At the r2SCAN level, La6UO12 [R-3] shows a lattice parameter a of 10.48 Å, a c lattice constant of 9.993 Å, a calculated density of 6.623 g/cm3, a ⟨dNN⟩ of 2.262 Å, a min. La–1NN distance of 2.358 Å and a longest La–X distance (X = first-shell neighbor) of 2.794 Å. Experimentally, it has a = 10.468, c = 9.982 Å (diffraction).

At the r2SCAN level, Be2Si2P3As [C2] shows a lattice parameter a of 11.52 Å, a unit cell dimension b of 5.167 Å, a c lattice constant of 5.173 Å, a calculated density of 2.919 g/cm3, a ⟨dNN⟩ of 2.203 Å and a β angle of the conventional unit cell of 116.5 degrees.

According to HSE06, AgBiOSe [P4/nmm] has a lattice parameter a of 3.995 Å, a c lattice constant of 9.499 Å, a calculated density of 9.021 g/cm3 and a ⟨dNN⟩ of 2.554 Å.

According to PBEsol, In4Bi [P-3m1] has a lattice parameter a of 3.418 Å, a c lattice constant of 13.19 Å, a calculated density of 8.312 g/cm3 and a ⟨dNN⟩ of 3.268 Å.

At the PBEsol level, BaAgAl3 [I4mm] shows a lattice parameter a of 4.459 Å, a c lattice constant of 11.44 Å, a calculated density of 4.761 g/cm3 and a ⟨dNN⟩ of 2.812 Å.

According to r2SCAN+D3(BJ), Hf3TiS2Se6 [C2/m] has a lattice parameter a of 13.78 Å, a unit cell dimension b of 3.667 Å, a c lattice constant of 12.70 Å, a calculated density of 6.546 g/cm3, a ⟨dNN⟩ of 2.572 Å and a β angle of the conventional unit cell of 117.6 degrees.

At the r2SCAN level, Sr4MgZnSb4 [Cm] (+1.5% biaxial strain in the (001) plane) shows a lattice parameter a of 18.00 Å, a unit cell dimension b of 4.790 Å, a c lattice constant of 7.831 Å, a calculated density of 4.561 g/cm3, a ⟨dNN⟩ of 3.041 Å and a min. Sb–1NN distance of 2.817 Å.

At the r2SCAN+rVV10 level, ZrPt3Se6Te2 [P3m1] shows a lattice parameter a of 3.824 Å, a c lattice constant of 22.18 Å, a calculated density of 8.313 g/cm3 and a ⟨dNN⟩ of 2.603 Å.

At the PBEsol level, Ni5Cu3 [R-3m] shows a lattice parameter a of 4.938 Å, a c lattice constant of 12.14 Å, a calculated density of 9.412 g/cm3 and a ⟨dNN⟩ of 2.469 Å.

According to PBEsol, La2Ni3ZnSb4 [P-4m2] has a lattice parameter a of 4.511 Å, a c lattice constant of 10.01 Å, a calculated density of 8.204 g/cm3 and a ⟨dNN⟩ of 2.696 Å.

According to r2SCAN, Hf3PbO [Cmcm] ((010)-plane biaxial strain: -3%) has a lattice parameter a of 3.165 Å, a unit cell dimension b of 12.05 Å, a c lattice constant of 9.249 Å, a calculated density of 14.29 g/cm3, a ⟨dNN⟩ of 2.386 Å and a min. Hf–1NN distance of 2.211 Å.

At the r2SCAN+D3(BJ) level, C8H4N2S2 [P21/c] shows a lattice parameter a of 3.837 Å, a unit cell dimension b of 15.95 Å, a c lattice constant of 6.980 Å, a calculated density of 1.736 g/cm3, a ⟨dNN⟩ of 1.264 Å and a β angle of the conventional unit cell of 120.5 degrees.